Calculated properties

NbAgNi4 [F-43m]
functional: r2SCAN meta-GGA
DOS within ~0.4 eV of EF: 0.720 states/eV per atom
G_VRH: 99.39 GPa
Young's modulus E in the Hill approximation: 258.4 GPa
C11: 325.1 GPa
C12: 160.1 GPa
C44: 112.6 GPa

cubic dimagnesium silicide
functional: DFT-LDA
V/N: 20.7 A^3/atom
expt.: volume = 21.22 Å³/atom (diffraction)

Pb₃Sn₂S₄Se [R3m], -0.8% biaxial strain in the (0001) plane
functional: r2SCAN meta-GGA
remark: without LO-TO splitting
highest phonon wavenumber at q = 0 (without LO–TO splitting): 236 cm⁻¹

CdAlSbTe [R3m]
functional: DFT (PBEsol)
remark: doubtful
ε(0): 12.8

PdPtH6 [R-3], +0.8% biaxial strain in the (10-10) plane
functional: r2SCAN meta-GGA
DOS within ~0.2 eV of EF: 0.124 states/eV per atom
total energy per atom referenced to zero strain: 0.240 meV per atom
half-trace of the in-plane stress tensor (compression negative): 0.616 GPa

Al₃NP₂ [P6₃mc]
functional: r2SCAN+D4
V/N: 16.7 A^3/atom

zirconium orthogermanate (ZrGeO₄) [Cmmm], +1.5% biaxial strain in the (001) plane
functional: r2SCANh
calculated min. direct gap: 2.846 eV

monoclinic ZrO2 [P21/c], at 15 GPa
functional: WC
V/N: 10.5 A^3/atom
expt.: ZrO2 (P21/c) at ambient pressure: volume = 11.74 Å³/atom (diffraction)

K5AuI3Br [Cm]
functional: PET-OMAD-S (machine-learned potential)
G_VRH: 5.79 GPa
Young's modulus E in the Hill approximation: 14.90 GPa
ω_max(Γ) of the simulation cell: 125.8 cm⁻¹
alloy formation enthalpy from the C2/m parent compounds K₅AuI₄ and K₅AuBr₄: 3.237 meV per atom
isotropic Poisson ratio (VRH): 0.286
longitudinal wave speed cL in a polycrystal: 2.336 km s⁻¹

Cu₂InGaS₄ [I4̄]
functional: r2SCAN meta-GGA
shear sound speed (polycrystalline): 2.646 km s⁻¹
Debye temperature derived from elastic moduli: 325.7 K

MgCd2HgSe4 [P3m1]
functional: r2SCAN+D3(BJ)
calculated Eg: 0.74 eV

Pb₄SiGe₃ [P3m1]
functional: DFT (PBEsol)
lowest zone-centre optic mode frequency (negative when imaginary): 22.14 cm⁻¹

B19 WIr, +1.6% biaxial strain in the (001) plane, other dimensions held
functional: DFT (PBEsol)
remark: without LO-TO splitting
highest phonon wavenumber at q = 0 (without LO–TO splitting): 178 cm⁻¹

delafossite silver aluminium oxide [R3̄m]
functional: PET-MAD-S 1.6 (machine-learned potential)
V/N: 11.0 A^3/atom
expt.: AgAlO2 (P63/mmc): volume = 11.09 Å³/atom (diffraction)

LiCrSe₂ [R3m]
functional: r2SCAN meta-GGA
directionally averaged hole effective mass (harmonic mean): 0.764 m₀
largest local magnetic moment (spin contribution): 3.050 Bohr magnetons

ZnN₆ [P2₁/c], +1.5% uniaxial strain along [010]
functional: DD-r2SCANH
calculated min. direct gap: 7.016 eV

RbOsF₆ [R3̄m]
functional: DFT-LDA
formation enthalpy: -2.36 eV per atom

CuAuAg₄ [C2/m]
functional: PET-MAD-S 1.6 (machine-learned potential)
formation enthalpy: 0.03 eV per atom

TbRu₂B₂ [I4/mmm]
functional: vdW-DF-cx+U
DOS within ~0.2 eV of EF: 1.204 states/eV per atom
near-EF spin polarization: -50.50 %
largest local magnetic moment (spin contribution): 5.816 Bohr magnetons

RbAgCl₂ [P4/nmm]
functional: PET-OMat-S (machine-learned potential)
remark: doubtful: the cell is unstable against strain in DFT
C11: 7.44 GPa
C12: 34.75 GPa
C13: 10.20 GPa
C33: 32.02 GPa
C44: 3.77 GPa

rhombohedral germanium(II) telluride, at 0.5 GPa
functional: DFT (PBEsol)
lowest zone-centre optic mode frequency (negative when imaginary): 73.79 cm⁻¹
lattice thermal conductivity at room temperature, averaged over x, y and z: 4.468 W m-1 K-1
phonon thermal conductivity along the c-axis at room temperature: 3.927 W m-1 K-1
direction-averaged lattice contribution to the thermal conductivity at room temperature with every element isotopically pure: 4.569 W m-1 K-1
expt.: GeTe (R3m): thermal conductivity = 3 W/(m K) (1e+21 carriers per cm³, 300 K, lattice part, pristine, p-type); GeTe (R3m) at ambient pressure: thermal conductivity = 4.4 W/(m K)

Mg₂AgGaS₄ [I4̄2m]
functional: DFT-LDA
formation enthalpy: -1.07 eV per atom

ZrAuAl₂ [P4/mmm]
functional: DFT (PBEsol)
Debye temperature derived from elastic moduli: 369.8 K

SrCa₂Ga₄ [Immm], +3.6% biaxial strain in the (001) plane, other dimensions held
functional: DFT (PBEsol)
remark: doubtful: the k-mesh, or the interpolation on it, may be too coarse; without LO-TO splitting
highest phonon wavenumber at q = 0 (without LO–TO splitting): 194 cm⁻¹